Calculated properties

According to DFT (PBEsol), Ta2Ga3 (P4/m, no. 83) has a formation energy of -0.19 eV atom⁻¹.
At the SevenNet-0 (machine-learned potential) level, SiGe (Imm2, no. 44) shows a lowest zone-centre optic mode frequency (negative when imaginary) of 89.62 cm⁻¹.
According to DFT (PBEsol), SbNbTe4 (Imma, no. 74) has a formation energy of -0.20 eV atom⁻¹.
At the GFN1-xTB (tight binding) level, zinc-blende copper monochloride (F-43m, no. 216) shows a volume of 20.9 Å^3/atom. Measurements on it find a volume of 19.90 Å³/atom (diffraction).
At the r2SCAN meta-GGA level, delafossite copper aluminum dioxide (R-3m, no. 166) shows a me* of 0.72 m_e.
At the PBE+D3 level, CdMgGa4O8 (F-43m, no. 216) (biaxially strained by -1% in the (001) plane) shows a calculated minimum vertical band gap of 2.389 eV.
At the r2SCAN meta-GGA level, Li2TiWO6 (P4/m, no. 83) shows a volume of 10.6 Å^3/atom.
At the PBE+D3 level, WZ indium monoarsenide (remark: doubtful) shows a GH of 23.41 GPa, an E_Hill of 61.22 GPa, a C11 of 85.80 GPa, a C12 of 43.20 GPa, a C13 of 28.12 GPa and a C33 of 107.0 GPa. Measurements on InAs (F-43m) find a shear modulus of 29.5 GPa (isotropic average of measured elastic constants) and a Young's modulus of 76 GPa (polycrystal).